Computed values

When a nanosheet of HfSe₆TaZr is calculated with r²SCAN, the work function φ is 5.03 eV. We ran vdW-DF-cx on a (010)-oriented surface of B₂FeNi (P2₁/m) (film 9.1 angstroms in thickness) and found that its work function φ is 5.37 eV. We ran GGA-PBE on a (100)-oriented surface of CoO₄Sb (I4̄m2) (film 7.8 angstroms in thickness) and found that its work function φ is 5.57 eV. We ran GGA-PBE on a (100)-oriented surface of MoNb (Cmmm) (film 11.3 angstroms in thickness) and found that its work function φ is 3.73 eV. We ran r²SCAN on a (101)-oriented surface of W₂B (ditungsten boride) (I4/mcm) (film 3.6 angstroms in thickness) and found that its work function φ is 4.00 eV. When substitutional As on the O site (AsO) in a sheet of SnO (tin monoxide) (with 25% arsenic) is calculated with r²SCAN (remark: doubtful), the work function φ is 3.77 eV. When a sheet of ZrSnS4 (P2/m) (2 layers) is calculated with DFT-LDA (remark: doubtful), the work function φ is 6.65 eV. We ran GGA-PBEsol on a Te substitutional (TeAs) in a sheet of As (arsenic) (in-plane εxx = εyy = +2%, 1/32 substitution) (remark: doubtful) and found that its work function φ is 3.97 eV. When the (001) surface of ThSb (Fm-3m) (15.7 Å film) is calculated with GGA-PBEsol, the work function φ is 3.53 eV. When a (110)-oriented surface of Heusler AlMn₂V (film 8.1 angstroms in thickness) is calculated with GGA-PBEsol (remark: doubtful), the work function φ is 4.86 eV. We ran GGA-PBE on the (010) surface of NbWB2 (Amm2) (6.4 Å film) and found that its work function φ is 4.42 eV. When a (110)-oriented surface of Al₂CuNi (P4/mmm) (film 8.3 angstroms in thickness) is calculated with revPBE, the work function φ is 4.60 eV. We ran GGA-PBEsol on the (10-10) surface of SiC (P63/mmc) (12.4 Å film) and found that its work function φ is 6.00 eV. Experiment gives SiC (phase not stated) a work function of 3.5 eV (thermionic emission). When a (101) film of RuNi (about 8 Å thick ({111} on the underlying cubic axes), with Cu for the outermost Ni) is calculated with DFT-LDA, the work function φ is 5.37 eV. We ran GGA-PBE on a (001)-oriented surface of ordered Hf₀.₆Zr₀.₄ (C2/m) (film 21.7 angstroms in thickness) and found that its work function φ is 3.67 eV. We ran BLYP on a (100)-oriented surface of IrO₂ (iridium oxide) (P4₂/mnm) (film 6.8 angstroms in thickness) and found that its work function φ is 5.96 eV. When the (001) surface of B20 RuGe (P213) (9.7 Å film) is calculated with HSE, the work function φ is 4.74 eV. We ran DFT-LDA on a (101̄0)-oriented surface of L11 CuNi (film 5.7 angstroms in thickness) and found that its work function φ is 5.13 eV. We ran r²SCAN+rVV10 on a nanosheet of AlGaO₃ (R3m) (2-layer-thick film) (remark: doubtful) and found that its work function φ is 4.19 eV. When a (101̄1)-oriented surface of PtTe (R3̄m) (film 10.1 angstroms in thickness) is calculated with GGA-PBEsol, the work function φ is 4.82 eV. We ran DFT-LDA on a sheet of graphite (C) (P63/mmc) (3 layers) (remark: doubtful) and found that its work function φ is 4.45 eV. Measurements on C (P63/mmc) find a work function of 4.8 eV (film, 7 layers, Kelvin probe force microscopy in ultra-high vacuum). When the (100) surface of Cs5Sr2BiSb2 (I4mm) (9.0 Å film) is calculated with GGA-PBEsol (remark: doubtful: the cell's symmetry or starting geometry may have kept it from a lower structure), the work function φ is 1.98 eV. We ran DFT-LDA on a nanosheet of 1T-chromium ditelluride (4-layer-thick film) and found that its work function φ is 5.28 eV. We ran GGA-PBEsol on a (101̄0)-oriented slab of NbN (niobium nitride) (roughly 10 Å in thickness, outermost Nb sites occupied by Hf) and found that its work function φ is 3.83 eV. We ran GGA-PBE on a (100)-oriented surface of MoNi₄Re (C2/m) (film 11.5 angstroms in thickness) and found that its work function φ is 5.11 eV. When a (100) film of NbSiAs (about 10 Å thick, with N for the outermost As) is calculated with GGA-PBE, the work function φ is 4.48 eV. We ran GGA-PBEsol on a (100)-oriented surface of HfTa₄C₅ (tetratantalum hafnium pentacarbide) (C2/m) (film 9.1 angstroms in thickness) and found that its work function φ is 4.46 eV. We ran GGA-PBEsol on a (010)-oriented surface of NbW (Cmme) (film 6.9 angstroms in thickness) and found that its work function φ is 4.45 eV. When a (101̄0)-oriented surface of Cu₂Ru₄Ta₃Ti₃ (P3̄m1) (film 3.8 angstroms in thickness) is calculated with GGA-PBE, the work function φ is 3.93 eV. We ran DFT-LDA on a (010)-oriented surface of PtGe₂ (platinum digermanide) (Pnnm) (film 6.2 angstroms in thickness) and found that its work function φ is 4.87 eV. When a (100)-oriented surface of CuH₂ (P4₂/mnm) (film 12.5 angstroms in thickness) is calculated with MS2, the work function φ is 5.18 eV. We ran DFT-LDA on a (001)-oriented surface of tetragonal tungsten disilicide (I4/mmm) (film 3.9 angstroms in thickness) and found that its work function φ is 4.64 eV. In experiments on WSi2 (I4/mmm), the work function is 4.7 eV (300 K).